First-principles data

1. Mo4S7Se (P3m1), at 3 GPa: HSE06@PBE theoretical lowest direct band-gap energy E$_{dir}$ 2.001 eV
2. BaMoS4 (I41/a), -2% uniaxial strain along [001]: HSE06@PBE theoretical lowest direct band-gap energy E$_{dir}$ 2.118 eV
3. PbSrZrSnO6 (P4/mmm), at 7.5 GPa: HSE06@PBE theoretical lowest direct band-gap energy E$_{dir}$ 4.482 eV
4. S$_2$Se$_3$Te$_3$Zn$_8$ (Pm, no. 6), -3% equibiaxial strain in (001): PBE0@PBE theoretical lowest direct band-gap energy E$_{dir}$ 1.881 eV
5. rubidium iodide (P6$_3$/mmc, no. 194), relaxed at 1 GPa from wurtzite: GW (G0W0@PBE) theoretical lowest direct band-gap energy E$_{dir}$ 5.956 eV; vs experiment: RbI (rocksalt, Fm-3m) at ambient pressure: band gap = 6.1 eV
6. MgMn$_2$Se$_3$ (Cmcm, no. 63), (001) biaxial strain, ε$_∥$ = +3%, ε$_⊥$ = 0: DFT-PBEsol theoretical lowest direct band-gap energy E$_{dir}$ 0.966 eV
7. hexagonal yttrium orthoaluminate (P6$_3$/mmc, no. 194): DFT (LDA) theoretical lowest direct band-gap energy E$_{dir}$ 4.170 eV
8. ScF3 (R-3c): GLLB-SC theoretical lowest direct band-gap energy E$_{dir}$ 11.12 eV
9. PbAl2ZrO6 (R32): PBE0@PBE theoretical lowest direct band-gap energy E$_{dir}$ 5.198 eV
10. Ga$_2$InN$_3$ (R3, no. 146), uniaxially strained by +0.8% along [0001]: HSE06@PBE theoretical lowest direct band-gap energy E$_{dir}$ 1.865 eV
11. GeO$_3$Ti (R$\bar{3}$, no. 148): HSEsol theoretical lowest direct band-gap energy E$_{dir}$ 2.479 eV
12. monoclinic tungsten(VI) oxide (P2$_1$/c, no. 14), +0.8% equibiaxial strain in (001): DFT-PBEsol theoretical lowest direct band-gap energy E$_{dir}$ 1.301 eV; vs experiment: unstrained WO3 (P21/c): smallest direct gap = 3.5 eV (direct optical gap, photoelectrochemical)